Computed values

HfTi3Si2Ge2 (Pm), -1.2% uniaxial strain along [100]
functional: r2SCAN
atomic volume: 15.9 Å³ per atom

AlO3Sc (R-3, rhombohedral)
functional: r2SCAN
computed VBM–CBM gap: 5.25 eV

C2NbV (P4/mmm, tetragonal)
functional: revTPSS
density of states within about 0.2 eV of the Fermi energy: 0.503 states/eV per atom
average electron speed at the Fermi level: 5.181 10⁵ m/s

C4Ta3W (R-3m, rhombohedral), at 20 GPa
functional: PBEsol
cell length a: 3.071 Å
lattice constant c: 30.05 Å
mass per unit volume: 15.73 g/cm3
average nearest-neighbor distance ⟨dNN⟩: 2.164 Å
distance from carbon to the closest atom in its first coordination shell: 2.149 Å
largest C–ligand distance in the first coordination shell: 2.181 Å

AsBGaSb (R3m, rhombohedral)
functional: r2SCAN+rVV10
atomic volume: 19.7 Å³ per atom

B20 CoGe
functional: PBE
atomic volume: 12.5 Å³ per atom

ZrTaWSi6 (P2), -1.5% uniaxial strain along [010]
functional: PBEsol
computed VBM–CBM gap: 0.00 eV

Co2Ni2Si7W (R3m, rhombohedral), -1% biaxial strain in the (0001) plane
functional: PBEsol
cell length a: 3.736 Å
lattice constant c: 38.54 Å
mass per unit volume: 6.584 g/cm3
average nearest-neighbor distance ⟨dNN⟩: 2.304 Å
distance from tungsten to the closest atom in its first coordination shell: 2.322 Å
largest W–ligand distance in the first coordination shell: 2.742 Å

Al2GaInN4 (I-4, tetragonal)
functional: PBE0@PBE
computed VBM–CBM gap: 4.11 eV

NaHHf2O5 (Cm)
functional: HSEsol
computed VBM–CBM gap: 4.41 eV

hcp Pd (P63/mmc)
functional: LDA
atomic volume: 14.3 Å³ per atom
lab value: Pd (Fm-3m): volume 14.75 Å³/atom (diffraction)

C15 Al2Sc (Fd-3m, cubic), +1.5% uniaxial strain along [111]
functional: PBE
atomic volume: 18.4 Å³ per atom

NiPdRuSi6 (P3m1, trigonal)
functional: PW91
density of states within about 0.2 eV of the Fermi energy: 0.277 states/eV per atom

AlO6Y3 (R3, rhombohedral), -1.6% biaxial strain in the (0001) plane
functional: PBEsol
lattice strain Δd/d0 of the (0001) planes: 1.759 %

Br6SnZn, freestanding sheet
functional: PBE
EA: 5.18 eV

cubic inverse perovskite Ca3OSi
functional: r2SCAN
atomic volume: 20.9 Å³ per atom
lab value: Ca3OSi (Pnma): volume 20.98 Å³/atom (diffraction)